ZnHgSeTe (P3m1), +3% biaxial strain in the (001) plane, other dimensions held | PET-OMAD-S (machine-learned potential) (remark: without LO-TO splitting) | highest-frequency Γ mode without LO–TO splitting 201 cm^-1
cubic perovskite BaMoO3 (Pm-3m), +1% uniaxial strain along [001], other dimensions held | r2SCAN | ⟨d_NN⟩ 2.191 angstrom | shortest Ba–X distance (X in the first shell) 2.856 angstrom | longest Ba bond length in the first coordination shell 2.870 angstrom
Ni2CuSb (Fm-3m) | r2SCAN | volume 13.0 Å³ per atom
Hf3Sn (P6_3/mmc) | CHGNet 0.3.0 (machine-learned potential) (remark: without LO-TO splitting) | highest-frequency Γ mode without LO–TO splitting 110 cm^-1
ZnTl2Cl2 (I4/mmm) | mBJ | calculated band gap 2.39 eV
Ba3Eu3Ca2Mg4 (I4/mmm) | MACE-MPA-0 (machine-learned potential) (remark: not the ground state) | VRH shear modulus G 9.33 GPa | Hill Young's modulus E_H 23.36 GPa | largest normal-mode wavenumber at the simulation cell's Brillouin-zone center 151.5 cm^-1 | mixing energy relative to Ba3CaMg2 and Eu3CaMg2 in the P4/mmm structure 21.26 meV atom⁻¹ | polycrystalline Poisson's ratio ν (Hill average) 0.252 | v_L (polycrystal) 2.812 km/s
Se (R-3) | PET-OMat-S+D3(BJ) (machine-learned potential) | direction-averaged lattice contribution to the thermal conductivity at 300 K 1.238 W/m·K | κ_L (⊥ c, 300 K) 1.573 W/m·K | c-axis component of the lattice thermal conductivity tensor at 300 K 0.567 W/m·K | mean phonon thermal conductivity κ_ph at 300 K, excluding phonon-isotope scattering 1.258 W/m·K [experiment: Se (P3221): thermal conductivity 4.52 W/(m K) (along c, 300 K, recommended value from a compilation of measurements); Se (gray, P3121): thermal conductivity 1.31 W/(m K) (in the basal plane, 300 K); Se (hexagonal, P3121): thermal conductivity 2.04 W/(m K) (298 K)]
LaYSiSe (R3m) | PET-MAD-S 1.6 (machine-learned potential) | single-crystal elastic constant C44 45.64 GPa | polycrystalline Poisson's ratio ν (Hill average) 0.275 | v_L (polycrystal) 4.447 km/s | transverse acoustic velocity v_T in polycrystalline form 2.479 km/s | elastic-constant Debye temperature T_D 272.3 K
CdHg2BeTe4 (I-4) | SG4 | harmonic mean of the directional hole effective masses 0.115 m₀
SnSb2S2Te2 (R3m), +2.4% uniaxial strain along [1-100], other dimensions held | r2SCAN+rVV10 | energy relative to the unstrained structure 2.987 meV atom⁻¹ | stress along the uniaxial loading direction (positive for tension) 1.231 GPa
Li2InGaSe4 (I-4), at 1.5 GPa | B3LYP | volume 24.9 Å³ per atom
NbWGeC3 (P3m1) | r2SCAN | volume 13.0 Å³ per atom
CaBiS2Cl (C2/m) | EV93 | ε_∞ (isotropic average) 5.190 | polarization-averaged long-wavelength refractive index 2.278
In2Ga4AlP7 (Imm2), +1% uniaxial strain along [100] | r2SCAN | calculated direct band gap 1.542 eV
HfTiPd2W2 (Imm2) | PBEsol | lowest q = 0 optical phonon frequency ν_opt (minus sign if imaginary) -32.82 cm^-1
Ag2GaAlO4 (Pmma) | r2SCAN | theoretical density 6.800 g/cm^3 | ⟨d_NN⟩ 1.976 angstrom | a-axis lattice constant 12.34 angstrom | b lattice parameter 2.930 angstrom | unit-cell edge length c 5.086 angstrom | ⟨d⟩ from the Ag site to its 2 NNs 2.106 angstrom
Ga3B2NP4 (R3m) | r2SCAN | a-axis lattice constant 3.459 angstrom | unit-cell edge length c 43.12 angstrom | theoretical density 4.112 g/cm^3 | ⟨d_NN⟩ 2.023 angstrom
Co9NiIr2 (P-62m) | r2SCAN | net magnetization 1.49 μB/atom
Ag2ZnSiO4 (Pc), +1% uniaxial strain along [001] | HSE12 | calculated band gap 2.74 eV
HfV2In4 (I4/mmm) | HSE06 | average DOS within approximately ±0.2 eV of the Fermi level 0.359 states/eV per atom
SrPb4Se2S3 (Immm) | HISS | calculated direct band gap 1.585 eV
Ga2AlP2Sb (Cm) | LDA | compression modulus 78 GPa
In5As2Sb3 (R3m) | AM05 (remark: doubtful: it includes the strain energy of another functional's geometry) | formation energy -0.12 eV/atom
AgH (P63/mmc) | vdW-DF3-opt1 | calculated band gap 0.00 eV